Calculated properties

Calculations on WMoO6 (space group P4mm) (at 4.5 GPa) with MACE-MPA-0 (machine-learned potential) yield a mean atomic volume of 14.1 Å3/atom.
Calculations on rhombohedral Ga₂O₃ (space group R-3) (+2.4% [0001] uniaxial strain) with GFN1-xTB (tight binding) yield an elastic strain energy of 2.777 meV per atom and a σ (uniaxial, tension positive) of 3.441 GPa.
Calculations on Co2NiFe (space group I4/mmm) with EAM (force field) yield a lowest q = 0 optical phonon frequency ν_opt (minus sign if imaginary) of 193.3 cm⁻¹.
With GGA-PBEsol, we obtain for rhombohedral Ga₆AlAs₇ (space group R3m) (-3% [1-100] uniaxial strain) an a of 3.927 Å, a lattice parameter c of 68.96 Å, a mass density of 5.143 g/cc, a mean nearest-neighbor separation of 2.424 Å, a shortest Al–X distance (X in the first shell) of 2.427 Å and a first-shell Al bond distance (max.) of 2.459 Å.
With GGA-PBEsol, we obtain for rhombohedral Hg (space group R-3m) a mean atomic volume of 24.5 Å3/atom. When Hg (P21/c) is measured, the volume is 45.13 Å³/atom (diffraction).
With PET-OMat-S (machine-learned potential), we obtain for hexagonal Ti₃Co₃Ge₂Si (space group P-62m) a single-crystal elastic constant C44 of 104.0 GPa.
Calculations on orthorhombic SrCaMn₂O₅ (space group Pmmm) with GGA-PBEsol yield an a of 3.655 Å, a lattice parameter b of 5.383 Å, a lattice parameter c of 5.396 Å, a mass density of 4.967 g/cc and a mean nearest-neighbor separation of 2.033 Å.
Calculations on B2 TiZn (space group Pm-3m) with SevenNet-l3i5 (machine-learned potential) yield a mean atomic volume of 15.6 Å3/atom.
Calculations on tetragonal RhPd (space group P4/mmm) (-3.6% [110] uniaxial strain) with MACE-MPA-0 (machine-learned potential) yield a lowest q = 0 optical phonon frequency ν_opt (minus sign if imaginary) of 122.0 cm⁻¹.
With GGA-PBEsol, we obtain for cubic MnS (space group Fm-3m) (remark: not the ground state) a mean atomic volume of 15.3 Å3/atom. As measured, it has a volume of 17.82 Å³/atom (diffraction).
With GGA-PBEsol, we obtain for tetragonal Hf₃TiO₈ (space group P-4m2) (fixed Hf₃ZrO₈ cell) a lowest q = 0 optical phonon frequency ν_opt (minus sign if imaginary) of -177.1 cm⁻¹, a ⟨ε∞⟩ of 5.981, a polarization-averaged long-wavelength refractive index of 2.446 and a refractive index difference ne − no of -0.253.
Calculations on orthorhombic Zr₂TiTaSi₄ (space group Pmm2) with r²SCAN yield an electronic DOS in a window of about ±0.2 eV centered on the Fermi energy of 0.413 states/eV per atom.
Calculations on tetragonal LuOI (space group P4/nmm) with HSE06@PBE yield a calculated Eg (direct) of 4.505 eV.
Calculations on full-Heusler NbFe₂Al (space group Fm-3m) ((001) biaxial strain, ε = +0.75%) with GGA-PBEsol (remark: without LO-TO splitting) yield a top zone-centre optical mode of 347 cm⁻¹.
Calculations on trigonal S (space group P3₂21) with PET-OMAD-S+D3(BJ) (machine-learned potential) yield a ΔE (vs. R-3 phase) of 12.25 meV per atom.
With HSE06@PBE, we obtain for orthorhombic Zr₃Si₃N₈ (space group Imm2) a calculated bandgap of 2.24 eV.